Computed values

Q: What does BEEF-vdW give for cubic V3IrN (space group Pm-3m, No. 221)?
A: The Poisson's ratio νH in the Hill approximation is 0.303, the longitudinal acoustic velocity (polycrystalline average) is 6.481 km s⁻¹, the polycrystalline shear wave velocity is 3.444 km s⁻¹ and the θD from elastic constants is 499.6 K.

Task: estimate the GGA-PBEsol result for orthorhombic BeAsP (space group Pna21, No. 33).
Answer: theoretical smallest direct gap 1.507 eV

Q: What does GGA-PBEsol give for monoclinic Mg2Pd2Ga3 (space group C2/m, No. 12)?
A: The volume is 16.8 Å³/atom.

Task: estimate the optB86b-vdW result for orthorhombic Ag2Cu7 (space group Immm, No. 71) (remark: doubtful: it includes the strain energy of another functional's geometry).
Answer: formation energy 0.05 eV/atom

Task: estimate the SG4 result for trigonal ordered Mg0.25Hg0.75S0.25Se0.75 (space group P3m1, No. 156).
Answer: formation energy -0.40 eV/atom

Task: estimate the MS-B86bl result for hexagonal Y3AuZn2Al3 (space group P-62m, No. 189).
Answer: formation energy -0.64 eV/atom

Q: What does vdW-DF2 give for rhombohedral Pd3Pb4 (space group R-3m, No. 166)?
A: The electronic density of states near the Fermi level (within about 0.2 eV) is 0.556 states/eV per atom.

Task: estimate the GGA-PBEsol result for orthorhombic Ti2PtSiGe (space group Immm, No. 71) (remark: doubtful: the average over energy may be far from the value at the Fermi level itself, and can even change the other way).
Answer: electronic density of states near the Fermi level (within about 0.4 eV) 0.642 states/eV per atom

Q: What does DFT-LDA give for SrVAsO6 (space group P312) (on the lattice of BaVAsO6)?
A: The theoretical smallest direct gap is 1.636 eV.

Q: What does HSE06 hybrid DFT give for orthorhombic Rh4AgCu (space group Amm2, No. 38)?
A: The theoretical band gap Eg is 0.00 eV.

Q: What does GGA-PBEsol give for BaSrY2O5 (space group P-1) (-1.5% biaxial strain in the (001) plane)?
A: The theoretical band gap Eg is 2.97 eV.

Task: estimate the TM result for ScAgNiGa (space group P63mc).
Answer: electronic density of states near the Fermi level (within about 0.2 eV) 0.549 states/eV per atom

Task: estimate the HSEsol result for hexagonal GeC (space group P63/mmc, No. 194) (uniaxial [0001] strain of -3.6%, laterally clamped).
Answer: theoretical band gap Eg 0.69 eV

Task: estimate the GGA-PBEsol result for K2NaUI6 (space group Fm-3m) (remark: doubtful).
Answer: theoretical band gap Eg 0.35 eV

Task: estimate the TPSSh result for monoclinic MnI2 (space group C2/m, No. 12) (same cell size and shape as MnAt2).
Answer: theoretical band gap Eg 2.87 eV
Experiment gives MnI2 (P-3m1) a band gap of 4.4 eV (film, 1 layer, scanning tunnelling microscopy and spectroscopy).

Task: estimate the PBEsol+DMFT result for orthorhombic LaSmRh4Si4 (space group Cmmm, No. 65) ((010)-plane biaxial strain: -1%).
Answer: quasiparticle mass renormalization 1.038